Calculated properties

Te [Pm-3m], +1.5% shear strain between [110] and [001] by r2SCAN+D3(BJ) (remark: doubtful: the differences between the cells may be largely numerical noise or rounding) → electronic DOS in a window of about ±0.2 eV centered on the Fermi energy 0.549 states/eV per atom
FePtNi2 [P2/m], +2.25% biaxial strain in the (010) plane, other dimensions held by GGA-PBEsol → electronic DOS in a window of about ±0.4 eV centered on the Fermi energy 0.969 states/eV per atom, spin polarisation near the Fermi level -51.48 %, largest local spin magnetic moment μ_spin 3.018 μB, strain energy 17.36 meV per atom, mean biaxial stress (tension positive) 10.03 GPa
VSi2 (vanadium disilicide) [I4/mmm] by TPSS → electronic DOS in a window of about ±0.2 eV centered on the Fermi energy 0.397 states/eV per atom, average band velocity magnitude at E_F 5.089 10⁵ m/s, energy per atom referenced to the P6422 structure 68.00 meV per atom
HfZr2TiO8 [P-42m], -0.75% (001) biaxial strain by GGA-PBE → strain along the (001) plane normal 0.606 %
SbBiN2O [Cc], shear strain of +5.4% between the [010] and [001] directions by GGA-PBEsol → strain energy 3.640 meV per atom, shear stress component 1.219 GPa
Nb4BPS2 [P-3m1] by r²SCAN → electronic DOS in a window of about ±0.2 eV centered on the Fermi energy 0.491 states/eV per atom
ScAlO3 (scandium aluminate) [R32], -0.75% (10-10) biaxial strain by rigid-ion Morse (force field) → mean atomic volume 10 A^3/atom [experiment: unstrained ScAlO3 (Pnma): volume = 9.30 Å³/atom (293 K, diffraction)]
YF3 (yttrium fluoride) [Pm-3m] by r²SCAN → computed energy band gap 8.0 eV